DFT results

RPBE gives cuprous aluminum chloride (space group #65) (at 6 GPa) a volume of 19.7 Å³/atom. Experimentally, CuAlCl4 (Pna21) at ambient pressure has a volume of 25.06 Å³/atom (293 K, diffraction).
DFT-r2SCAN predicts that Al3PAs2 (space group P3m1) has a bulk modulus of 80 GPa.
DFT-PBEsol predicts that orthorhombic PtSi (space group Pnma) (+2.4% shear strain between [100] and [001]) has a density of states within about 0.2 eV of the Fermi level of 0.226 states/eV per atom, an energy relative to the unstrained cell of 2.563 meV/atom and a shear stress of 2.345 GPa.
DFT-r2SCAN predicts that a two-dimensional crystal of TaTeSe (on the lattice of MoTeSe) (remark: without LO-TO splitting) has a top optical phonon of 253 cm-1.
DFT-PBEsol predicts that K4Ag2AsBi (space group #38) (+3% biaxial strain in the (001) plane) has a lattice constant a of 6.321 Å, a lattice constant b of 10.60 Å, a lattice constant c of 7.902 Å, a density of 4.116 g/cm³, a mean distance to the nearest neighbour of 3.035 Å and a shortest distance from Ag to its first shell of neighbours of 2.516 Å.
PET-OMat-S (machine-learned potential) gives Mn3Ru3AsP2 (space group #174) (remark: without LO-TO splitting) a top optical phonon of 393 cm-1.
DFT-PBE predicts that wurtzite CdTe (space group P63mc) has a shear modulus (Hill average) of 12.99 GPa, a Young's modulus (Hill average) of 34.68 GPa, an elastic constant C11 of 53.37 GPa, an elastic constant C12 of 28.33 GPa and an elastic constant C13 of 22.38 GPa. As measured, CdTe (F-43m) has a shear modulus of 14.2 GPa and a Young's modulus of 35.9 GPa (ceramic, 298 K, hot pressed).
HSE06@PBE gives Sn2GeSi3N8 (space group #6) (-3.6% uniaxial strain along [001]) a computed band gap of 3.20 eV.
PET-OMAD-S (machine-learned potential) predicts that TaWO5 (space group #38) (+4.5% biaxial strain in the (100) plane, other dimensions held) has an energy relative to the unstrained cell of 83.14 meV/atom and a mean in-plane stress, positive in tension of 19.27 GPa.
r2SCAN+D3(BJ) gives Ga8Se7S (space group #156) (at 0.5 GPa) a computed smallest direct gap of 1.253 eV.
DFT-PBE gives HfGeO4 (space group Cmmm) (+1.8% shear strain between [001] and [100]) an energy relative to the unstrained cell of 1.694 meV/atom and a shear stress of 2.654 GPa.
PBE+D3(BJ) gives HgZnAsI (space group #156) an energy of formation of -0.24 eV/atom.
MACE-MPA-0 (machine-learned potential) gives CsLiTa2O6 (space group #225) a volume of 13.4 Å³/atom.
DFT-PBEsol gives In2Ga3AlP6 (space group P3m1) (remark: without LO-TO splitting) a top optical phonon of 445 cm-1.
rev-vdW-DF2 predicts that Ge2In2Te5 (space group #164) has a density of 6.345 g/cm³, a mean distance to the nearest neighbour of 2.936 Å, a lattice constant a of 4.264 Å, a lattice constant c of 16.84 Å and a mean distance from the In site to its 6 nearest neighbours of 3.041 Å.
HSE06@PBE predicts that HfZr3O8 (space group P-4m2) (+3.6% uniaxial strain along [001], other dimensions held) has a computed band gap of 6.23 eV.